{"compound": "RbGaF₄", "system": "(100) film, thickness ≈ 7 Å, indices referred to the ordered cell, H substituted for the outermost F", "method": "DFT-PBE", "theoretical Eg^dir [eV]": 6.311}
{"compound": "2H-tungsten(IV) telluride", "space_group": "P6₃/mmc", "system": "sheet, N = 2 layers", "method": "PBE0@PBE", "theoretical Eg^dir [eV]": 2.229}
{"compound": "K₂BrI", "space_group": "P4/mmm", "method": "DFT-HSE06", "theoretical Eg^dir [eV]": 4.394}
{"compound": "SiGeO₄", "space_group": "Cmmm", "system": "(100) facet, slab thickness = 9.2 Å", "method": "HSE06@PBE", "theoretical Eg^dir [eV]": 4.222}
{"compound": "hexagonal gallium monophosphide", "system": "(112̄0) facet, slab thickness = 9.7 Å", "method": "HSE06@PBE", "theoretical Eg^dir [eV]": 2.555, "observed": "GaP (P63mc): band gap 2.19 eV (nanostructure, film, 10 K, photoluminescence excitation)"}
{"compound": "Zr₃S₄Se₂", "space_group": "C2/m", "system": "sheet, 1 monolayer", "method": "PBE+D3(BJ)", "theoretical Eg^dir [eV]": 0.891}
{"compound": "PbCdSe₂", "space_group": "Pmn2₁", "system": "(100) facet, slab thickness = 4.0 Å", "method": "HSE06@PBE", "theoretical Eg^dir [eV]": 1.569}
{"compound": "cadmium metastannate (CdSnO₃)", "system": "(0001) film, thickness ≈ 15 Å, indices referred to the ordered cell, Zn substituted for the outermost Cd", "method": "HSE06@PBE", "theoretical Eg^dir [eV]": 3.219}
{"compound": "Ga₂AlN₃", "space_group": "P3m1", "method": "DFT (LDA)", "theoretical Eg^dir [eV]": 2.476, "observed": "Ga2AlN3 (alloy, P63mc): band gap 4.09 eV (film, photoluminescence peak)"}
{"compound": "rock-salt TlBr", "space_group": "Fm-3m", "system": "(001) surface, 13.5 Å film", "method": "PBE0@PBE", "theoretical Eg^dir [eV]": 4.178, "observed": "bulk TlBr (Pm-3m): smallest direct gap 3.05 eV (optical)"}
{"compound": "ScAlN2", "space_group": "P-6m2", "system": "(11-20) surface, 3.5 Å film", "method": "DFT-PBE", "theoretical Eg^dir [eV]": 1.207}
{"compound": "indium(II) sulfide (InS)", "space_group": "P6₃/mmc", "method": "DFT-PBEsol", "theoretical Eg^dir [eV]": 0.744, "observed": "InS (β, orthorhombic): smallest direct gap 2.58 eV"}
{"compound": "LiBeAs", "space_group": "P4/nmm", "system": "(100) facet, slab thickness = 5.6 Å", "method": "HSE06@PBE", "theoretical Eg^dir [eV]": 1.345}
{"compound": "YSc₄N₅", "space_group": "C2/m", "system": "(100) facet, slab thickness = 18.8 Å", "method": "DFT-HSE06", "theoretical Eg^dir [eV]": 1.156}
{"compound": "β-gallium sesquioxide", "system": "(100) facet, slab thickness = 6.1 Å", "method": "RPBE", "theoretical Eg^dir [eV]": 2.258, "observed": "bulk Ga2O3 (β, monoclinic, C2/m): smallest direct gap 4.76 eV"}
{"compound": "PbZnS₂", "space_group": "R3m", "system": "(112̄0) facet, slab thickness = 7.8 Å", "method": "DFT-PBEsol", "theoretical Eg^dir [eV]": 1.946}
{"compound": "zinc silicon nitride (ZnSiN₂)", "space_group": "R3m", "system": "(112̄0) facet, slab thickness = 4.6 Å", "method": "DFT-PBE", "theoretical Eg^dir [eV]": 1.444}
{"compound": "AuTeI", "space_group": "P2₁/c", "system": "(001) facet, slab thickness = 14.3 Å", "method": "DFT-PBE", "theoretical Eg^dir [eV]": 0.843, "observed": "bulk AuTeI (P21/c): optical gap 0.9 eV (approximate value, spectral reflectance)"}
{"compound": "sodium iodide (NaI)", "system": "(110) film, thickness ~11 Å, Li replacing the outermost Na atoms", "method": "HSE06@PBE", "theoretical Eg^dir [eV]": 4.129}
{"compound": "RbAuS", "system": "(100) film, about 10 Å thick, with Tl for the outermost Au", "method": "DFT-HSE06", "theoretical Eg^dir [eV]": 1.067}
{"compound": "Sn₂SSe", "space_group": "Pmn2₁", "system": "(100) facet, slab thickness = 4.1 Å", "method": "HSE06@PBE", "theoretical Eg^dir [eV]": 1.565}
{"compound": "BeGeAs₂", "space_group": "R3m", "system": "(112̄0) facet, slab thickness = 9.7 Å", "method": "DFT-PBE", "theoretical Eg^dir [eV]": 0.220}
{"compound": "Sc2AlN3", "space_group": "P-3m1", "method": "DFT-PBE", "theoretical Eg^dir [eV]": 1.853}
{"compound": "Bi2O2ClBr", "space_group": "P21/m", "method": "PBEsol+D3(BJ)", "theoretical Eg^dir [eV]": 2.223}